Simulation summary

Ni6Ag2CoCu3Sn4 [Cm] was studied in PBEsol, where its mean atomic volume equals 13.6 Å³/atom.

Within rev-vdW-DF2, Si3GeS8 [I-42m] is found to have a mean atomic volume of 21.1 Å³/atom.

Within vdW-DF-cx, Ge2SnF8 [#12] is found to have a mean atomic volume of 14.9 Å³/atom.

Within PET-OMat-S (machine-learned potential), IrCo [#164] is found to have a mean atomic volume of 13.0 Å³/atom.

Au2GaSn2 [#36] was studied in PBEsol, where its mean atomic volume equals 23.6 Å³/atom.

Within r2SCAN, Ir2Co3Ag [#156] is found to have a mean atomic volume of 13.3 Å³/atom.

CrRh3 [#187] was studied in r2SCAN, where its mean atomic volume equals 13.2 Å³/atom.

ordered ZrS1.25Se0.25Te0.5 [#6] was studied in r2SCAN+D3(BJ), where its mean atomic volume equals 25.8 Å³/atom.

InClBr2 [#5] was studied in PET-OMAD-S+D3(BJ) (machine-learned potential), where its mean atomic volume equals 27.7 Å³/atom.

bcc tantalum was studied in r2SCAN+D3(BJ)-ATM+SOC, where its mean atomic volume equals 17.9 Å³/atom. As measured, it has a volume of 18.06 Å³/atom (diffraction).

Pb3SrO4 [#65] was studied in r2SCAN+rVV10, where its mean atomic volume equals 17.2 Å³/atom.

Nb4NiPt [#99] was studied in MACE-MPA-0 (machine-learned potential), where its mean atomic volume equals 16.5 Å³/atom.

NbSe2Br2 [#12] was studied in rVV10, where its mean atomic volume equals 26.3 Å³/atom. In experiments on NbSe2Br2 (C2/m), the volume is 25.58 Å³/atom (293 K, diffraction).

NbNO [C2/m] was studied in LDA, where its mean atomic volume equals 13.2 Å³/atom. As measured, NbNO (P21/c) has a volume of 10.65 Å³/atom (diffraction).

ordered ZnSe0.5Te0.5 [#156] was studied in PBEsol, where its mean atomic volume equals 25.2 Å³/atom.

Cu3SbTe2S2 [#1] was studied in PBEsol, where its mean atomic volume equals 22.8 Å³/atom.

ordered W0.5Mo0.5Pd2 [#123] was studied in r2SCAN, where its mean atomic volume equals 15.0 Å³/atom.

Within r2SCAN, Hg2ZnTe3 [#119] is found to have a mean atomic volume of 33.0 Å³/atom.

AcScTeO6 [#149] was studied in r2SCAN, where its mean atomic volume equals 14.8 Å³/atom.

Within HSE06, Hf2Zr4GaSb2 [#38] is found to have a mean atomic volume of 21.6 Å³/atom.

Within r2SCAN, LaPdAs [#194] is found to have a mean atomic volume of 22.4 Å³/atom.

ordered LiAlSe0.5S1.5 [#5] was studied in BEEF-vdW, where its mean atomic volume equals 20.8 Å³/atom.

Within r2SCAN, Ni3AgAl4 [#160] is found to have a mean atomic volume of 13.9 Å³/atom.

Within HISS, Nb2Mo2Co3 [#156] is found to have a mean atomic volume of 13.5 Å³/atom.

Within r2SCAN, Hf2Zr2N3 [#12] is found to have a mean atomic volume of 13.5 Å³/atom.

Within SevenNet-0 (machine-learned potential), CuIn [#123] (remark: doubtful: it relaxed to a cell whose proportions differ from the given one's by over 8%) is found to have a mean atomic volume of 17.7 Å³/atom.

HfPdNi [#107] was studied in r2SCAN, where its mean atomic volume equals 15.3 Å³/atom.

La2BiTe [#166] was studied in MACE-MPA-0 (machine-learned potential), where its mean atomic volume equals 35.6 Å³/atom.

Within r2SCAN+rVV10, BaPdO3 [P63mc] is found to have a mean atomic volume of 14.8 Å³/atom.

La3Y5Ge3Se5 [Cm] was studied in PBEsol, where its mean atomic volume equals 25.6 Å³/atom.

TaNb7O12 [R3] was studied in SevenNet-l3i5+D3(BJ) (machine-learned potential), where its mean atomic volume equals 13.8 Å³/atom.

La2Y6Ag3Au [#107] was studied in SOGGA, where its mean atomic volume equals 25.9 Å³/atom.